r²SCAN gives an As dopant on a Sb site (site 2 of 4) in rhombohedral In₃Al₂PSb₄ [R3m] (1 in every 16 substituted) an a of 4.423 Å, a lattice constant c of 54.04 Å, an average of the 4 shortest interatomic distances from the doping site of 2.654 Å and a change in cell volume per atom of -1.124 %.

r²SCAN+rVV10 gives a Nb dopant on a W site (next to 6 Te) in trigonal W₂STe₃ [P-3m1] (doped with 8.33% niobium) an a of 3.449 Å, a lattice constant c of 27.64 Å, an average of the 6 shortest interatomic distances from the doping site of 2.748 Å and a change in cell volume per atom of 0.548 %.

r²SCAN gives orthorhombic scandium nickel silicide (Sc₂Ni₂Si) [Immm] an a of 3.916 Å, a b of 4.972 Å and a lattice constant c of 7.836 Å.

r²SCAN predicts that Ga substituting for Sn in NiAuSnSb [P3m1] (1 in 9) has an a of 4.118 Å, a lattice constant c of 5.351 Å, an average of the 6 shortest interatomic distances from the doping site of 2.646 Å and a change in cell volume per atom of -1.104 %.

r²SCAN gives As substituting for Te (site 1 of 2) in Cd2Hg2SeTe3 [Pmm2] (1 in 12) an a of 4.539 Å, a b of 9.099 Å, a lattice constant c of 6.424 Å, an average of the 4 shortest interatomic distances from the doping site of 2.576 Å and a change in cell volume per atom of -1.633 %.

GGA-PBEsol predicts that tetragonal magnesium silicide (Mg₅Si₃) [I4/mcm] has an a of 6.741 Å and a lattice constant c of 13.47 Å.

HSE06+D3 predicts that SnSe5 [C2/m] has an a of 12.82 Å, a b of 3.768 Å, a lattice constant c of 6.423 Å, a density ρ of 5.587 g/cc, a mean nearest-neighbor separation of 2.646 Å and a cell angle beta (conventional cell) of 100.2 °.

r²SCAN+D3(BJ) gives an I dopant on a Se site (site 2 of 4) in trigonal indium gallium selenide (In₃GaSe₄) [P3m1] (doped with 25% iodine) (remark: doubtful: the cells may differ in a second way, such as a distortion that only some of them made, so their differences needn't come from the stated change) an a of 3.976 Å, a lattice constant c of 17.40 Å, an average of the 3 shortest interatomic distances from the doping site of 3.068 Å and a change in cell volume per atom of 3.870 %.

r²SCAN gives trigonal Ti₄CP₂N [P-3m1] an a of 3.174 Å and a lattice constant c of 11.34 Å.

r²SCAN gives SnSi7Ge8 [P-4m2] an a of 3.967 Å and a lattice constant c of 22.51 Å.

r²SCAN predicts that tetragonal scandium iron silicide (ScFeSi) [P4/nmm] has an a of 3.935 Å and a lattice constant c of 5.981 Å.

GGA-PBEsol gives tetragonal Mn-Rh-Pt compound MnRhPt₆ [I4/mmm] an a of 5.491 Å and a lattice constant c of 7.753 Å.

r²SCAN predicts that an In dopant on a Hf site in monoclinic hafnium silicide (HfSi₂) [C2/c] (1 in every 10 substituted) has an a of 3.675 Å, a b of 14.90 Å, a lattice constant c of 3.638 Å, an average of the 10 shortest interatomic distances from the doping site of 2.881 Å and a change in cell volume per atom of 2.594 %.

r²SCAN gives trigonal sodium calcium lanthanum fluoride (NaCaLaF₆) [P3] an a of 6.056 Å and a lattice constant c of 3.758 Å.

GGA-PBEsol predicts that Ge substituting for Si (next to 6 Fe, 1 Mn and 6 Si) in MnFe3Si4 [R3] (1 in 16) has an a of 6.257 Å, a lattice constant c of 7.689 Å, an average of the 13 shortest interatomic distances from the doping site of 2.571 Å and a change in cell volume per atom of 0.781 %.

HSE gives orthorhombic InAl₂P₂Sb [Imm2] an a of 4.101 Å, a b of 4.142 Å, a lattice constant c of 17.49 Å, a density ρ of 3.940 g/cc, a mean nearest-neighbor separation of 2.473 Å and a minimum atomic pair distance r_min of 2.407 Å.

r²SCAN gives cubic Ru-Co-Ga compound RuCoGa₂ [Fm-3m] an a of 5.859 Å.

r²SCAN gives a Pd dopant on a Rh site in half-Heusler ScRhTe (1 in every 8 substituted) an a of 6.296 Å, an average of the 8 shortest interatomic distances from the doping site of 2.764 Å and a change in cell volume per atom of 0.964 %.

r²SCAN predicts that a Na dopant on an Ir site in hexagonal calcium iridium oxide (Ca₅Ir₃O₁₂) [P-62m] (1 in every 6 substituted) has an a of 9.417 Å, a lattice constant c of 3.228 Å, an average of the 6 shortest interatomic distances from the doping site of 2.271 Å and a change in cell volume per atom of 1.260 %.

r²SCAN gives a Ca dopant on a Sr site in cubic strontium boride (SrB₆) [Pm-3m] (1 in every 8 substituted) an a of 4.184 Å, an average of the 24 shortest interatomic distances from the doping site of 3.072 Å and a change in cell volume per atom of -0.459 %.

r²SCAN gives monoclinic Ga₂In₃P₂Sb₃ [Cm] an a of 7.484 Å, a b of 4.339 Å, a lattice constant c of 17.88 Å, a density ρ of 5.261 g/cc, a mean nearest-neighbor separation of 2.549 Å and an In–neighbour distance averaged over the 4 closest atoms of 2.704 Å.

rVV10 predicts that triclinic ZrTiSSe₃ [P1] has an a of 3.668 Å, a b of 6.365 Å, a lattice constant c of 7.152 Å, a density ρ of 4.761 g/cc, a mean nearest-neighbor separation of 2.554 Å and a Ti–neighbour distance averaged over the 6 closest atoms of 2.570 Å.

r²SCAN predicts that trigonal hafnium zirconium molybdenum nitride (HfZr₂MoN₄) [P3m1] has an a of 3.088 Å and a lattice constant c of 11.04 Å.

r²SCAN gives a Mn dopant on a Pt site (site 3 of 3) in tetragonal Fe-Pt-Ni compound Fe₄Pt₅Ni [P4/mmm] (doped with 20% manganese) an a of 2.727 Å, a lattice constant c of 18.35 Å, an average of the 12 shortest interatomic distances from the doping site of 2.676 Å and a change in cell volume per atom of -0.753 %.

GGA-PBEsol predicts that a Cr dopant on a Fe site in L21 FeCo₂Ga (1 in every 8 substituted) has an a of 5.638 Å, an average of the 8 shortest interatomic distances from the doping site of 2.452 Å and a change in cell volume per atom of 0.051 %.

r²SCAN predicts that a N dopant on a P site (site 1 of 5) in trigonal Ga₅AlP₅As [P3m1] (1 in every 15 substituted) has an a of 3.833 Å, a lattice constant c of 18.96 Å, an average of the 4 shortest interatomic distances from the doping site of 2.047 Å and a change in cell volume per atom of -2.895 %.

r²SCAN predicts that monoclinic Zr-Ru compound Zr₅Ru [C2/m] has an a of 11.00 Å, a b of 3.322 Å, a lattice constant c of 7.399 Å, a density ρ of 7.266 g/cc, a mean nearest-neighbor separation of 2.861 Å and a cell angle beta (conventional cell) of 109.6 °.

GGA-PBEsol predicts that rhombohedral InSbTe₂ [R3m] has an a of 4.275 Å, a lattice constant c of 23.65 Å, a density ρ of 6.546 g/cc, a mean nearest-neighbor separation of 3.098 Å and a minimum atomic pair distance r_min of 3.060 Å.

r²SCAN gives Na2AuSb [Cmcm] an a of 9.256 Å, a b of 7.513 Å and a lattice constant c of 5.910 Å. In the lab, it shows a = 9.279 Å (on the paper's own axes).

r²SCAN predicts that an As dopant on a Si site in cubic manganese silicide (Mn₃Si) [Fm-3m] (1 in every 8 substituted) (remark: doubtful: the cells may be in different spin or electronic states, so their differences needn't come from the stated change) has an a of 5.649 Å, an average of the 8 shortest interatomic distances from the doping site of 2.452 Å and a change in cell volume per atom of 4.337 %.

r²SCAN predicts that NbW2Mo3Co7 [R3m] has an a of 4.764 Å and a lattice constant c of 25.76 Å.

r²SCAN predicts that an As dopant on a Si site (4-fold site) in orthorhombic strontium copper zinc silicide (Sr₂Cu₄ZnSi₃) [C222] (1 in every 9 substituted) has an a of 5.949 Å, a b of 5.947 Å, a lattice constant c of 9.931 Å, an average of the 4 shortest interatomic distances from the doping site of 2.523 Å and a change in cell volume per atom of 0.584 %.